First-principles data

Calculations on MgHgS$_2$ in P$\bar{4}$m2 (biaxial ε$_∥$ = +2%, (001) plane) with PBE+D3 yield a calculated E$_g$^dir of 1.349 eV.
Calculations on In$_2$AlPAs$_2$ in I$\bar{4}$m2 (same cell size and shape as In$_2$GaPAs$_2$) with PBE yield a calculated energy gap of 0.3 eV.
With PBEsol, we obtain for SrGaGeH in P3m1 a cell parameter a of 4.200 angstrom, a lattice parameter c of 4.866 angstrom and a ρ of 5.160 g/cc.
With PBEsol, we obtain for zinc-blende GaP in F-43m an electron effective mass m* of 0.32 m_e. Experimentally, it has an electron mass of 0.25 m_e (n-type, cyclotron mass, B along [100], pulsed-field cyclotron resonance).
With PBEsol, we obtain for B32 LiCd an average DOS within approximately ±0.2 eV of the Fermi level of 0.326 states/eV per atom, a ⟨v$_F$⟩ of 10.35 10⁵ m/s, a modulus of rigidity (Hill average) of 18.00 GPa, a Hill-averaged Young's modulus of 47.15 GPa, an elastic stiffness constant C$_{11}$ of 49.15 GPa and an elastic stiffness constant C$_{12}$ of 37.49 GPa.
With PBEsol, we obtain for BaCl$_2$ in Fm$\bar{3}$m (same cell size and shape as SrCl$_2$) a Hill-averaged Poisson ratio of 0.394, a longitudinal sound velocity v$_l$ (polycrystalline) of 4.424 km/s, a transverse wave speed c$_T$ in a polycrystalline solid of 1.850 km/s and a Θ$_D$ (elastic) of 206.5 K.
With r2SCAN, we obtain for PbGaSnH in P3m1 a ⟨v$_F$⟩ of 6.346 10⁵ m/s.
Calculations on HfTiC$_2$ in P4/mmm with LDA yield an average DOS within approximately ±0.2 eV of the Fermi level of 0.150 states/eV per atom and a ⟨v$_F$⟩ of 5.181 10⁵ m/s.
With PET-OMat-S (machine-learned potential), we obtain for AgSn$_3$ in P$\bar{6}$m2 (remark: without LO-TO splitting) a highest phonon wavenumber at q = 0 (without LO–TO splitting) of 133 cm-1.
Calculations on MgZnSSe in P3m1 (at a pressure of 6 GPa) with PBEsol yield an electron effective mass m* of 0.18 m_e.
Calculations on Sc$_3$ZnC in Pm$\bar{3}$m with PBEsol yield a formation enthalpy of -0.4 eV per atom.
Calculations on Y$_3$ScSb$_4$ in Pm$\bar{3}$m with PET-OMAD-S (machine-learned potential) yield a modulus of rigidity (Hill average) of 34.36 GPa, a Hill-averaged Young's modulus of 86.84 GPa, a max. Γ phonon freq. (computed cell) of 179.6 cm-1, a formation energy referenced to the Fm$\bar{3}$m phases of YSb and ScSb of 23.88 meV per atom, a Hill-averaged Poisson ratio of 0.264 and a longitudinal sound velocity v$_l$ (polycrystalline) of 4.229 km/s.
With PBEsol, we obtain for zinc-blende InP in F$\bar{4}$3m (uniaxial strain ε = -2.4% along [111]) a bulk modulus B of 70 GPa. Measurements on unstrained InP (F-43m) find a bulk modulus of 71.1 GPa.
Calculations on CsCl-type ZrRu (biaxial ε$_∥$ = +1.5%, (001) plane) with PBE (remark: doubtful) yield a ⟨v$_F$⟩ of 5.665 10⁵ m/s.
Calculations on Hf$_2$ZrB$_6$ in R$\bar{3}$m with r2SCAN yield an average DOS within approximately ±0.4 eV of the Fermi level of 0.086 states/eV per atom.
Calculations on AlAg in R$\bar{3}$m with PBE yield an atomic volume of 17 Å³/atom.
With PET-OMAD-S (machine-learned potential), we obtain for CsCl-type LuMg an atomic volume of 25 Å³/atom. In the lab, it shows a volume of 25.33 Å³/atom (diffraction).
With vdW-DF-C09, we obtain for Ru$_3$Al in Fm$\bar{3}$m (same cell size and shape as Cu$_3$Al) an average DOS within approximately ±0.2 eV of the Fermi level of 1.031 states/eV per atom, a ⟨v$_F$⟩ of 2.094 10⁵ m/s and a largest on-site spin moment of 0.000 μ_B.
With r2SCAN+D4, we obtain for Ga$_2$PN in P$\bar{4}$m2 an atomic volume of 15 Å³/atom.
Calculations on KLaTe$_2$ in R$\bar{3}$m with PET-OMAD-S (machine-learned potential) yield a modulus of rigidity (Hill average) of 10.70 GPa, a Hill-averaged Young's modulus of 28.10 GPa, an elastic stiffness constant C$_{11}$ of 40.44 GPa, an elastic stiffness constant C$_{12}$ of 18.46 GPa, an elastic stiffness constant C$_{13}$ of 18.05 GPa and an elastic stiffness constant C$_{33}$ of 36.32 GPa.
Calculations on B1 LiF with HSE06@PBE yield a calculated energy gap of 11.4 eV. As measured, it has a band gap of 14.2 eV.
Calculations on PtCaO$_2$ in R$\bar{3}$m with PBE (remark: doubtful) yield a ⟨v$_F$⟩ of 1.832 10⁵ m/s.
With LAK, we obtain for CsCl-type RhAl an average DOS within approximately ±0.4 eV of the Fermi level of 0.264 states/eV per atom.
With SevenNet-0 (machine-learned potential), we obtain for MgGeO2 in R-3m a modulus of rigidity (Hill average) of 41.66 GPa, a Hill-averaged Young's modulus of 113.4 GPa, an elastic stiffness constant C$_{11}$ of 213.4 GPa, an elastic stiffness constant C$_{12}$ of 51.70 GPa, an elastic stiffness constant C$_{13}$ of 107.3 GPa and an elastic stiffness constant C$_{33}$ of 321.2 GPa.